First-principles data

Task: estimate the PET-MAD-S 1.6 (machine-learned potential) result for Ta2O5 [Cmmm, #65] (+3% biaxial strain in the (001) plane).
Answer: elastic strain energy 39.05 meV/atom and average in-plane stress (tensile positive) 14.17 GPa

Task: estimate the r²SCAN result for LaBiAl2O6 [I-42m, #121] (-0.5% uniaxial strain along [001]).
Answer: direction-averaged hole mass m_h (harmonic mean) 1.299 mₑ, elastic strain energy 0.235 meV/atom and applied uniaxial stress (σ > 0 for tension) -1.275 GPa

Task: estimate the GGA-PBE result for CuPt-type In0.5Ga0.5P (-1.2% biaxial strain in the (10-10) plane).
Answer: volume 23 Å3/atom

Q: What does r²SCAN give for Zn3Mg3N4 [P2/m]?
A: The direction-averaged hole mass m_h (harmonic mean) is 0.438 mₑ.

Task: estimate the MACE-MPA-0+D3(BJ) (machine-learned potential) result for MgGaScO4 [Imma].
Answer: bulk modulus 164 GPa

Task: estimate the r2SCAN+rVV10 result for TiIr2PdSi4 [Pm, #6] (on the lattice of TiIr2NiSi4).
Answer: density of states N(E) averaged over approximately E_F ± 0.2 eV 0.364 states/eV per atom

Task: estimate the PET-OMat-S (machine-learned potential) result for MgMn2Se3 [Cmcm, #63].
Answer: volume 21 Å3/atom

Q: What does PET-OMat-S (machine-learned potential) give for PbSnPCl [R3m, #160]?
A: The lowest zone-center optical phonon frequency (negative if imaginary) is 57.35 cm⁻¹.

Q: What does MACE-MPA-0 (machine-learned potential) give for CaMgCuS3 [P-6, #174] (+1% uniaxial strain along [0001])?
A: The volume is 21 Å3/atom.

Q: What does HSE06@PBE give for Li2CdGeO4 [C2/m, #12] (on the lattice of Li2ZnGeO4)?
A: The calculated band gap is 4.0 eV.

Q: What does GGA-PBEsol give for La2Pd2ZnSn [Pc, #7] (+2.4% biaxial strain in the (100) plane, other dimensions held)?
A: The nearest-neighbor distance averaged over all atoms is 2.748 Å, the smallest first-neighbour distance of lanthanum is 3.034 Å and the maximum first-shell La–neighbour separation r_max is 4.050 Å.

Q: What does GGA-PBE give for MnCo2Ni [Pmma, #51]?
A: The magnetic moment is 1.3 μ_B/atom.

Q: What does GGA-PBEsol give for CdAgPO4 [Cmcm, #63]?
A: The maximum first-shell P–neighbour separation r_max is 1.576 Å.

Q: What does GGA-PBE give for scheelite-type CaWO4 (remark: doubtful: it includes the strain energy of another functional's geometry)?
A: The heat of formation is -2.6 eV/atom.
Measurements on it find a formation enthalpy of -392.5 kcal/mol (298 K).

Task: estimate the GGA-PBEsol result for LaScHf2O7 [C2, #5].
Answer: ρ_calc 6.350 g/cm3, nearest-neighbor distance averaged over all atoms 2.012 Å, a-axis lattice constant 6.921 Å, b 9.110 Å, unit cell dimension c 5.458 Å and angle between the a and c axes of the conventional cell 97.16 °

Q: What does DFT-LDA give for SnSi5 [C2/m, #12] (+3% biaxial strain in the (100) plane) (remark: doubtful)?
A: The elastic strain energy is 21.28 meV/atom.

Task: estimate the MACE-MPA-0 (machine-learned potential) result for Ta2Se5 [I4/mmm].
Answer: heat of formation -0.3 eV/atom

Q: What does LAK give for NiFe [Pm-3m, #221] (at 2.5 GPa)?
A: The magnetic moment is 1.9 μ_B/atom.
In experiments on NiFe (alloy, Fm-3m) at ambient pressure, the saturation moment per atom is 1.64 μB (magnetic induction).

Q: What does PBE+D3(BJ) give for ordered In0.25Ga0.75Se [P3m1, #156] (+1.5% uniaxial strain along [11-20])?
A: The elastic strain energy is 1.238 meV/atom and the applied uniaxial stress (σ > 0 for tension) is 1.076 GPa.

Task: estimate the HSE06@PBE result for fluorite ZrO2.
Answer: calculated band gap 5.5 eV
As measured, ZrO2 (Fm-3m) has a band gap of 5.8 eV (cubic fluorite, indirect).

Task: estimate the PET-MAD-S 1.6 (machine-learned potential) result for TiNbCN [Cm, #8] (-0.75% biaxial strain in the (001) plane).
Answer: elastic strain energy 1.717 meV/atom and average in-plane stress (tensile positive) -3.505 GPa

Q: What does GGA-PBEsol give for La3Ga2Al2Cl [Cm, #8]?
A: The volume is 24 Å3/atom.

Q: What does PBE+U give for KNa2Co2O4 [Fdd2, #43]?
A: The magnetic moment is 0.1 μ_B/atom.

Task: estimate the GGA-PBEsol result for KCd4P3 [R-3m, #166] (+1.5% biaxial strain in the (0001) plane).
Answer: volume 24 Å3/atom
When unstrained KCd4P3 (R-3m) is measured, the volume is 24.20 Å³/atom (200 K, diffraction).

Q: What does PET-OMAD-S (machine-learned potential) give for Ti2PdZn [P4/mmm] (-2% biaxial strain in the (001) plane)?
A: The volume is 15 Å3/atom.

Q: What does GGA-PBE give for Bi2MnAlO6 [P4/mmm, #123] (at 8 GPa)?
A: The a-axis lattice constant is 3.810 Å, the unit cell dimension c is 7.531 Å, the ρ_calc is 9.050 g/cm3, the nearest-neighbor distance averaged over all atoms is 2.041 Å and the average distance from the Bi site to its 12 nearest neighbors is 2.684 Å.

Task: estimate the GGA-PBEsol result for SnS2 [Fd-3m, #227] (remark: without LO-TO splitting).
Answer: highest phonon wavenumber at q = 0 (without LO–TO splitting) 315 cm⁻¹
Experimentally, SnS2 (P-3m1) has a highest zone-centre phonon of 339 cm⁻¹ (single crystal, room-temperature far-infrared reflectivity).

Task: estimate the GGA-PBE result for wurtzite CdSe [P6_3mc, #186].
Answer: direction-averaged hole mass m_h (harmonic mean) 0.178 mₑ
Measurements on CdSe (P63mc) find a hole mass of 0.6 m_e (density-of-states).

Q: What does MEAM (force field) give for Ni3Pd [P6_3/mmc, #194]?
A: The shear modulus (VRH average) is 77.66 GPa, the Young's modulus (Voigt–Reuss–Hill average) is 204.6 GPa, the relative energy vs. the Fm-3m polymorph is -145.6 meV/atom, the Poisson's ratio from the Hill-averaged bulk and shear moduli is 0.317, the v_L (polycrystal) is 5.466 km s⁻¹ and the isotropic aggregate V_S is 2.828 km s⁻¹.

Task: estimate the r²SCAN result for C [Fd-3m] (at 6 GPa).
Answer: volume 6 Å3/atom
Experiment gives C (Fd-3m) at ambient pressure a volume of 5.67 Å³/atom (303 K, diffraction).

Q: What does r²SCAN give for In2CeAs2 [P-3m1, #164] (remark: doubtful: it includes the strain energy of another functional's geometry)?
A: The heat of formation is -0.5 eV/atom.

Q: What does AM05 give for GeC3O8 [C2, #5]?
A: The direction-averaged hole mass m_h (harmonic mean) is 2.064 mₑ.